Calculated properties

crystal & space group & system & functional & remark & result & observed \\
\hline
LiMg3 & Fm-3m & - & PET-OMAD-S (machine-learned potential) & - & volume 21 Å³/atom & - \\
chalcopyrite ZnGeP₂ & #122 & -2% biaxial strain in the (001) plane & r²SCAN & - & mean electron effective mass 0.34 m_e & - \\
P & #64 & +0.5% biaxial strain in the (010) plane & DFT-LDA & without LO-TO splitting & highest zone-center phonon frequency 443 cm-1 & unstrained P (orthorhombic A17 black phosphorus, Cmce): highest zone-centre phonon = 467 cm⁻¹ (Raman) \\
Cs₂TeCl₃Br₃ & #160 & - & GGA-PBEsol & - & bulk modulus 11 GPa & - \\
Ge₃Si & #187 & -3% uniaxial strain along [0001] & GGA-PBEsol & - & volume 22 Å³/atom & - \\
AlSc₃N₄ & #166 & - & r²SCAN+D3(BJ)-ATM & - & calculated smallest direct gap 1.908 eV & - \\
Cd₅S₃SeTe & #44 & - & MACE-MPA-0 (machine-learned potential) & - & shear modulus (Hill average) 13.73 GPa; Young's modulus (Hill average) 37.35 GPa & - \\
PtHfGe₂ & #31 & +1% biaxial strain in the (001) plane & GGA-PBE & - & volume 18 Å³/atom & - \\
GeTi₃O₈ & #149 & -1.5% uniaxial strain along [0001] & GFN1-xTB (tight binding) & - & hole mass (harmonic mean over directions) 2.301 m_e; energy relative to the unstrained cell 1.107 meV/atom; uniaxial stress, positive in tension -1.138 GPa & - \\
Pt2GeSi & Pmma & +1% biaxial strain in the (001) plane & r²SCAN & - & density of states within about 0.2 eV of the Fermi level 0.173 states/eV per atom; mean in-plane stress, positive in tension 2.697 GPa & - \\
GaInCdTe₄ & #16 & - & r²SCAN & - & hole mass (harmonic mean over directions) 0.269 m_e & - \\
Al₂NiO₄ spinel & - & -0.75% uniaxial strain along [110] & GGA-PBEsol & doubtful & density of states within about 0.4 eV of the Fermi level 0.413 states/eV per atom; spin polarisation near the Fermi level -99.87 % & - \\
Mg2CdSn5Se8 & Pm & - & r²SCAN & - & calculated band gap 0.9 eV & - \\
GeSi₃ & #160 & at 1 GPa & GGA-PBE & - & lattice constant a 3.904 Å; lattice constant c 19.12 Å; density 3.097 g/cm³; mean distance to the nearest neighbour 2.374 Å; shortest distance from Si to its first shell of neighbours 2.358 Å; longest distance from Si to its first shell of neighbours 2.422 Å & - \\
BN & #187 & +3% biaxial strain in the (0001) plane & rev-vdW-DF2 & - & volume 9 Å³/atom & unstrained BN (F-43m): volume = 5.91 Å³/atom (diffraction) \\
TiHfO₄ & #141 & on the lattice of HfZrO4 & GGA-PBE & - & mean distance to the nearest neighbour 2.194 Å; mean distance from the Ti site to its 8 nearest neighbours 2.187 Å & - \\
Ni₅Fe₂ & #12 & +4.5% biaxial strain in the (001) plane & GGA-PBEsol & - & lattice constant a 8.548 Å; lattice constant b 2.572 Å; lattice constant c 7.027 Å; density 8.721 g/cm³; mean distance to the nearest neighbour 2.428 Å; shortest distance from Ni to its first shell of neighbours 2.408 Å & - \\
SnGeSi4 & Imm2 & +1.5% biaxial strain in the (001) plane & HSE06@PBE & - & calculated band gap 0.7 eV & - \\
SbB₇N₈ & #8 & +0.75% uniaxial strain along [010] & PBE+D3(BJ) & - & lattice constant a 16.53 Å; lattice constant b 2.578 Å; lattice constant c 8.729 Å; density 2.814 g/cm³; mean distance to the nearest neighbour 1.489 Å; shortest distance from B to its first shell of neighbours 1.429 Å & - \\
LiSbS₂ & #141 & - & GGA-PBEsol & - & density 4.078 g/cm³; mean distance to the nearest neighbour 2.689 Å; lattice constant a 5.377 Å; lattice constant c 10.86 Å; shortest distance from Li to another atom 2.689 Å & - \\
Co₃FeSi₄ & #146 & - & TPSS & - & net magnetic moment 0.1 μB/atom & - \\
AuNi3In2 & P-6m2 & - & MACE-MPA-0 (machine-learned potential) & - & lowest optical phonon at the zone centre (negative if imaginary) 55.97 cm⁻¹ & - \\
2H-MoTe₂ & #194 & +1.2% uniaxial strain along [1-100] & DFT-LDA & - & hole mass (harmonic mean over directions) 1.442 m_e; energy relative to the unstrained cell 1.300 meV/atom; uniaxial stress, positive in tension 1.491 GPa & - \\
delafossite AlCuO₂ & #166 & - & rSCAN & - & calculated band gap 2.1 eV & - \\